Calculated properties

formula & symmetry & system & theory & remark & V/N [Å^3/atom] & measured \\
\hline
Pb$_{2}$SeTe & Pmm2, no. 25 & - & optB88-vdW & - & 33 & - \\
rocksalt yttrium(III) nitride & Fm$\bar{3}$m, no. 225 & +3% [001] uniaxial strain & r²SCAN & - & 15 & unstrained YN (Fm-3m): volume 14.65 Å³/atom (diffraction) \\
MoAg$_{2}$BaS$_{4}$ & I222, no. 23 & - & GGA-PBEsol & not the ground state & 23 & - \\
LuZrPSe & R3m & - & SCAN+rVV10 & - & 20 & - \\